Task: estimate the r2SCAN meta-GGA result for beta-Mo2N (remark: doubtful: it includes the strain energy of another functional's geometry).
Answer: ΔHf -0.33 eV per atom
Measurements on it find a formation enthalpy of -69.61 kJ/mol (powder, 298 K, combustion calorimetry).

Task: estimate the DFT-LDA result for monoclinic platinum palladium iridium silicide PtPd2IrSi4 (#6) (remark: doubtful: it includes the strain energy of another functional's geometry).
Answer: ΔHf -0.71 eV per atom

Task: estimate the r2SCAN+rVV10 result for ZrTiN2 (P-6m2).
Answer: ΔHf -1.91 eV per atom

Task: estimate the GGA-PBEsol result for cubic intermetallic LiPtGa2 (#225).
Answer: ΔHf -0.64 eV per atom

Q: What does PET-OMAD-S (machine-learned potential) give for trigonal BGaN4Y2 (#156)?
A: The ΔHf is -0.71 eV per atom.

Task: estimate the MS2 result for monoclinic CGePb4 (#8) (remark: doubtful: it includes the strain energy of another functional's geometry).
Answer: ΔHf 0.65 eV per atom

Task: estimate the PET-OMat-S (machine-learned potential) result for orthorhombic titanium cobalt nickel silicide TiCo2NiSi2 (#26).
Answer: ΔHf -0.51 eV per atom

Q: What does GGA-PBE give for hexagonal terbium iron nickel phosphide TbFe3Ni6P5 (#194)?
A: The ΔHf is -0.64 eV per atom.

Task: estimate the vdW-DF-cx result for rhombohedral sodium bismuth selenide NaBiSe2 (#166).
Answer: ΔHf -0.81 eV per atom

Task: estimate the MACE-MPA-0+D3(BJ) (machine-learned potential) result for tetragonal Br2H2K2Sr (#123).
Answer: ΔHf -1.28 eV per atom

Task: estimate the PET-OMat-S (machine-learned potential) result for Mg2SSe (P3m1).
Answer: ΔHf -1.33 eV per atom

Task: estimate the GGA-PBE result for hexagonal ClPRb4 (#187).
Answer: ΔHf -0.69 eV per atom

Q: What does r2SCAN meta-GGA give for Nb2CGe (R-3m)?
A: The ΔHf is -0.50 eV per atom.

Task: estimate the WC result for monoclinic chromium manganese sulfide CrMn2S3 (#12) (remark: doubtful: it includes the strain energy of another functional's geometry).
Answer: ΔHf -0.62 eV per atom

Q: What does GGA-PBEsol give for Sr2SnNbO6 (P4/mmm)?
A: The ΔHf is -2.59 eV per atom.

Q: What does r2SCAN meta-GGA give for orthorhombic GeO6Zr2 (#21) (remark: doubtful: it includes the strain energy of another functional's geometry)?
A: The ΔHf is -2.85 eV per atom.

Task: estimate the MACE-MPA-0 (machine-learned potential) result for rhombohedral yttrium scandium gallium oxide Y2ScGaO6 (#146).
Answer: ΔHf -3.18 eV per atom

Q: What does PBE+U give for monoclinic thallium cobalt vanadium oxide TlCoVO4 (#8)?
A: The ΔHf is -1.68 eV per atom.

Q: What does r2SCAN+rVV10 give for monoclinic tantalum niobium sulfide TaNbS5 (#11) (remark: doubtful: it includes the strain energy of another functional's geometry)?
A: The ΔHf is -0.88 eV per atom.

Q: What does PBE+D2 give for Co3Pd2Ni3 (Pm) (remark: doubtful: it includes the strain energy of another functional's geometry)?
A: The ΔHf is 0.10 eV per atom.

Task: estimate the SevenNet-0 (machine-learned potential) result for Pt2BeGa (Fm-3m).
Answer: ΔHf -0.60 eV per atom

Task: estimate the GGA-PBE result for GeSi9 (R3m).
Answer: ΔHf 0.01 eV per atom

Task: estimate the GGA-PBE result for NaAuTe (P63/mmc).
Answer: ΔHf -0.54 eV per atom

Task: estimate the GGA-PBE result for trigonal Ge4SiSn (#156).
Answer: ΔHf 0.06 eV per atom

Task: estimate the PET-OMat-S (machine-learned potential) result for hexagonal MoSSe (#186) (remark: doubtful: it includes the strain energy of another functional's geometry).
Answer: ΔHf -0.75 eV per atom

Task: estimate the SevenNet-0 (machine-learned potential) result for tetragonal tin titanium telluride SnTi3Te8 (#81) (remark: doubtful: it relaxed to a cell whose proportions differ from the given one's by over 8%).
Answer: ΔHf -0.51 eV per atom

Task: estimate the vdW-DF-C09 result for rhombohedral ordered InP0.6As0.4 (#160).
Answer: ΔHf -0.17 eV per atom

Q: What does rev-vdW-DF2 give for monoclinic SSe2Sn6Te3 (#12) (remark: doubtful: it includes the strain energy of another functional's geometry)?
A: The ΔHf is -0.36 eV per atom.

Q: What does AM05 give for rhombohedral bismuth ruthenium scandium oxide BiRuSc2O6 (#146)?
A: The ΔHf is -2.20 eV per atom.

Task: estimate the GGA-PBEsol result for NiPdOSe (Cm) (remark: doubtful: it includes the strain energy of another functional's geometry).
Answer: ΔHf -0.27 eV per atom

Task: estimate the optB88-vdW result for trigonal BrMn2Sb (#156).
Answer: ΔHf -0.01 eV per atom

Task: estimate the r2SCAN+D3(BJ)-ATM+SOC result for HgGaS2 (P-6m2).
Answer: ΔHf -0.33 eV per atom